Simulation summary

crystal; space group; case; method; remark; result; experiment
RbKPtTe2; Imm2; (100) surface, 8.0 Å film; vdW-DF2; -; electron work function 3.23 eV; -
zircon LuVO4; -; -; r²SCAN+rVV10; -; "calculated largest energy gap near the Fermi level 3.314 eV; calculated energy gap between occupied and unoccupied states 3.314 eV"; band gap 3.8 eV (single crystal)
L12 Fe3Ge; -; -; DFT (LDA); -; "near-Fermi-level density of states (DOS, window half-width ≈ 0.4 eV) 1.127 states/eV per atom; degree of spin polarisation around EF -48.34 %; maximum local spin moment 1.895 μ_B"; ordered moment 2.2 μB (for Fe, magnetization and Mossbauer spectroscopy)
Ni5PdGe3; Amm2; -; SOGGA; -; calculated energy gap 0.00 eV; -
HfCu4Al; F-43m; nickel-for-copper substitution, 1 in 16; SevenNet-0 (machine-learned potential); -; energy of substitution -0.59 eV; -
CaHfIr; P4/nmm; tantalum-for-hafnium substitution, 1 in 8; DFT (LDA); doubtful: it includes the strain energy of another functional's geometry; energy of substitution 0.73 eV; -
LiSrBi; Pnma; (1 0 0)-oriented surface, 8.1 Å film; r²SCAN+D4; -; E_vac − E_VBM 3.83 eV; -
LaYP2; R-3m; -; vdW-DF-C09; doubtful: it includes the strain energy of another functional's geometry; enthalpy of formation -1.65 eV/atom; -
Ba2LaO3; -; film with its surfaces parallel to the (001) planes, about 12 Å thick (on the ordered crystal's own axes), with Ca for the outermost Ba; DFT (LDA); -; near-Fermi-level density of states (DOS, window half-width ≈ 0.2 eV) 0.365 states/eV per atom; -
Hf10PtSb5; C2; neutral Sb-on-Hf antisite (15-fold site), 32-atom cell; DFT (r2SCAN); -; "average displacement of first-nearest-neighbor atoms away from the defect site 0.036 Å; largest atomic shift in the host crystal 0.289 Å"; -
ZnS; P3m1; iodine-for-sulfur substitution (site 6 of 8), 1 in 24; DFT (r2SCAN); -; "lattice parameter a 3.838 Å; cell length c 25.25 Å; average distance from the dopant site to its 4 nearest neighbors 2.778 Å; relative variation of the volume per atom 3.053 %"; -
Ga3NPAs; Imm2; (100) surface, 7.4 Å film; DFT (PBEsol); -; surface formation energy 0.69 J/m^2; -
Ta3Au2; I4/mmm; -; WC; -; near-Fermi-level density of states (DOS, window half-width ≈ 0.2 eV) 0.605 states/eV per atom; -
Mg2Ir5B2Ge; P4/mbm; gallium-for-boron substitution, 1 in 8; BEEF-vdW; doubtful: it includes the strain energy of another functional's geometry; energy of substitution 2.11 eV; -
ScZnIn; P-62m; -; hybrid DFT (HSE06); doubtful: it includes the strain energy of another functional's geometry; enthalpy of formation -0.39 eV/atom; -
InRhBr6; C2; freestanding sheet, 2 layers; HSE06+D3; -; calculated energy gap 3.24 eV; -
ZrTiSn; I4/mmm; (1 0 0)-oriented surface, 7.9 Å film; hybrid DFT (HSE06); -; electron work function 4.04 eV; -
Ni4Al; C2/m; tin-for-aluminum substitution, 1 in 6; hybrid DFT (HSE06); -; energy of substitution 0.97 eV; -
ZrTiSiGe; Pm; -; PET-OMat-S (machine-learned potential); without LO-TO splitting; ω_max(Γ) 358 cm⁻¹; -
Ba2SnGe; Amm2; (0 1 0)-oriented surface, 5.2 Å film; r²SCAN+rVV10; -; near-Fermi-level density of states (DOS, window half-width ≈ 0.2 eV) 0.355 states/eV per atom; -
MgCd3S2Se2; R3m; (11-20)-oriented surface, 8.4 Å film; hybrid DFT (HSE06); -; E_vac − E_VBM 6.47 eV; -
Si7C3; Cm; aluminum-for-silicon substitution (site 4 of 7), 1 in 21; DFT (LDA); doubtful: it includes the strain energy of another functional's geometry; energy of substitution -0.27 eV; -
Ba2In2O5; C2/m; (0 0 1)-oriented surface, 11.9 Å film; HISS; -; calculated energy gap 3.36 eV; Ba2In2O5 (Ima2): optical gap 2.94 eV (at an unstated temperature, by diffuse reflectance spectroscopy, on a polycrystal)
pyrite-type PbO2; Pa-3; (0 0 1)-oriented surface, 8.1 Å film; PBEsol+D3(BJ); doubtful: it includes the strain energy of another functional's geometry; surface formation energy 1.49 J/m^2; -
GeBi2Te4; R-3m; Re substituting for Bi, 1 in 8; optB88-vdW; -; "total spin moment ms of the cell 1.938 μ_B; maximum local spin moment 1.165 μ_B"; -
WC-type ZrSe; -; -; PET-OMat-S (machine-learned potential); -; average volume per atom 20.2 Å^3/atom; -
CoPtNi3; I4mm; neutral Ni-on-Pt antisite, 25-atom cell, from the pure elements; DFT (r2SCAN); -; formation energy E_f -0.05 eV; -
Ni2PtF8; C2/m; (1 0 0)-oriented surface, 9.2 Å film; PET-OMat-S (machine-learned potential); not the ground state; surface formation energy 0.53 J/m^2; -
BaRhBiO6; P312; (11-20) surface, 10.8 Å film; DFT (LDA); -; magnetization M 0.11 μB per atom; -
TiTa2NbC4; P4/mmm; neutral Nb-on-Ta antisite, 32-atom cell, from the pure elements; DFT (PBEsol); -; formation energy E_f 0.16 eV; -
CoAg2Cu; Cm; -; DFT (r2SCAN); -; "near-Fermi-level density of states (DOS, window half-width ≈ 0.4 eV) 0.482 states/eV per atom; degree of spin polarisation around EF -43.43 %; maximum local spin moment 2.055 μ_B"; -
RbLiPbCl6; P312; (11-20)-oriented surface, 13.2 Å film; hybrid DFT (HSE06); -; calculated minimum vertical band gap 1.474 eV; -